DFT results

Q: What does MS2 give for Zr6CN3 (space group R3, No. 146) (+2.25% strain applied along the [0001] axis)?
A: The density of states within about 0.2 eV of the Fermi energy is 0.618 states/eV per atom.

Q: What does PBEsol give for ordered Hf0.5Zr0.5C (space group R-3m, No. 166)?
A: The density of states within about 0.2 eV of the Fermi energy is 0.152 states/eV per atom and the ⟨vF⟩ is 5.811 10⁵ m/s.

Q: What does LDA give for zirconium(III) chloride (space group P6_3/mcm, No. 193) (biaxially strained by -1.2% in the (10-10) plane) (remark: doubtful: the average over energy may be far from the value at the Fermi level itself, and can even change the other way)?
A: The density of states within about 0.2 eV of the Fermi energy is 0.358 states/eV per atom.

Q: What does PBEsol give for rocksalt tantalum monocarbide (-3% strain applied along the [111] axis)?
A: The density of states within about 0.2 eV of the Fermi energy is 0.305 states/eV per atom, the ⟨vF⟩ is 9.587 10⁵ m/s, the strain energy Es is 13.64 meV/atom and the uniaxial stress (tension positive) is -13.62 GPa.

Task: estimate the PBE result for TmAg2B2C (space group I4/mmm, No. 139) (in the TmNi2B2C lattice).
Answer: density of states within about 0.2 eV of the Fermi energy 1.257 states/eV per atom, spin polarization near EF -78.41 % and largest on-site spin moment 1.357 μB

Q: What does LDA give for tungsten diboride (space group R-3m, No. 166)?
A: The density of states within about 0.2 eV of the Fermi energy is 0.296 states/eV per atom.

Q: What does r²SCAN+D3(BJ) give for indium monobismuthide (space group P4/nmm, No. 129) (+1.2% strain applied along the [001] axis)?
A: The density of states within about 0.2 eV of the Fermi energy is 0.247 states/eV per atom and the ⟨vF⟩ is 6.866 10⁵ m/s.

Q: What does r2SCAN give for Li3Ag3Sn2 (space group R3m, No. 160) (-1% strain applied along the [1-100] axis)?
A: The density of states within about 0.2 eV of the Fermi energy is 0.243 states/eV per atom, the strain energy Es is -0.348 meV/atom and the uniaxial stress (tension positive) is -0.114 GPa.

Task: estimate the PBEsol result for Ti3NiSi4 (space group Pm) (-1% biaxial strain in the (001) plane).
Answer: density of states within about 0.2 eV of the Fermi energy 0.506 states/eV per atom, strain energy Es 1.162 meV/atom and average in-plane normal stress (+ tensile, − compressive) -1.279 GPa

Task: estimate the rev-vdW-DF2 result for SnGeSe4 (space group P-3m1) (+2.4% uniaxial strain along [0001]).
Answer: density of states within about 0.2 eV of the Fermi energy 0.311 states/eV per atom, strain energy Es 0.744 meV/atom and uniaxial stress (tension positive) 0.391 GPa

Experiment gives Ir (Fm-3m) a shear modulus of 210 GPa (fcc, 293 K), a Young's modulus of 530 GPa (fcc, 298 K, annealed), a C11 of 580 GPa (single crystal, 300 K) and a C12 of 242 GPa (fcc, 298 K).
Q: What does LDA give for fcc iridium?
A: The density of states within about 0.2 eV of the Fermi energy is 0.891 states/eV per atom, the ⟨vF⟩ is 8.073 10⁵ m/s, the modulus of rigidity (Hill average) is 247.2 GPa, the Young's modulus (Voigt–Reuss–Hill average) is 616.5 GPa, the single-crystal elastic constant C11 is 667.5 GPa and the single-crystal elastic constant C12 is 275.4 GPa.

Task: estimate the PBE+D3(BJ) result for ReMoS2Te2 (space group P3m1, No. 156) ((0001) plane strained biaxially by +1.6%, remaining dimensions unchanged).
Answer: density of states within about 0.2 eV of the Fermi energy 0.478 states/eV per atom, strain energy Es 5.381 meV/atom and average in-plane normal stress (+ tensile, − compressive) 2.673 GPa

Q: What does PBE give for Ti2NiSi6 (space group Immm, No. 71) (in the Co2NiSi6 lattice)?
A: The density of states within about 0.2 eV of the Fermi energy is 0.461 states/eV per atom.

Task: estimate the PBE result for PtSn4 (space group Ccce, No. 68) (-3% strain applied along the [001] axis).
Answer: density of states within about 0.2 eV of the Fermi energy 0.368 states/eV per atom

Task: estimate the PBE result for IrCu2 (space group P-3m1, No. 164) (biaxially strained by -3% in the (0001) plane).
Answer: density of states within about 0.2 eV of the Fermi energy 0.614 states/eV per atom, strain energy Es 36.96 meV/atom and average in-plane normal stress (+ tensile, − compressive) -15.96 GPa

Q: What does PW91 give for IrPt (space group Pm-3m, No. 221)?
A: The density of states within about 0.2 eV of the Fermi energy is 1.536 states/eV per atom and the ⟨vF⟩ is 3.586 10⁵ m/s.

Task: estimate the LDA (VWN) result for ZrNbSi2 (space group Pmmm, No. 47) (10 GPa).
Answer: density of states within about 0.2 eV of the Fermi energy 0.541 states/eV per atom

Task: estimate the LDA result for an ultrathin sheet of TaSnS3Se (in-plane strain: +2%, biaxial).
Answer: density of states within about 0.2 eV of the Fermi energy 0.350 states/eV per atom

Q: What does PBEsol give for Au3In (space group Pmmn, No. 59) (uniaxial ε_[100] = +2.4%, ε⊥ = 0)?
A: The density of states within about 0.2 eV of the Fermi energy is 0.329 states/eV per atom, the strain energy Es is 5.166 meV/atom and the uniaxial stress (tension positive) is 3.904 GPa.

Q: What does PBEsol give for a sheet of Mo2S3Se (on the lattice of Sn2S3Se) (remark: doubtful)?
A: The density of states within about 0.2 eV of the Fermi energy is 0.497 states/eV per atom.

Q: What does r2SCAN give for NaLaFeTaO6 (space group F-43m) (at 9 GPa)?
A: The density of states within about 0.2 eV of the Fermi energy is 0.379 states/eV per atom, the spin polarization near EF is -100 % and the largest on-site spin moment is 0.911 μB.

Q: What does PBEsol give for an ultrathin sheet of ZrMoP2Cl2?
A: The density of states within about 0.2 eV of the Fermi energy is 0.729 states/eV per atom and the average in-plane Young's modulus of the sheet is 52.07 N/m.

In the lab, Au (Fm-3m) shows a plasma energy of 9 eV (approximate, Drude plasma energy).
Q: What does r2SCAN give for Au (space group Fm-3m)?
A: The density of states within about 0.2 eV of the Fermi energy is 0.265 states/eV per atom, the ⟨vF⟩ is 14.37 10⁵ m/s, the ħω_p (directional average) is 9.269 eV and the (ρλ)_avg over directions is 8.337 10⁻¹⁶ Ω m².

Q: What does PBE give for BaCaAu2Si2 (space group Pmm2, No. 25) (-3% strain applied along the [001] axis)?
A: The density of states within about 0.2 eV of the Fermi energy is 0.546 states/eV per atom.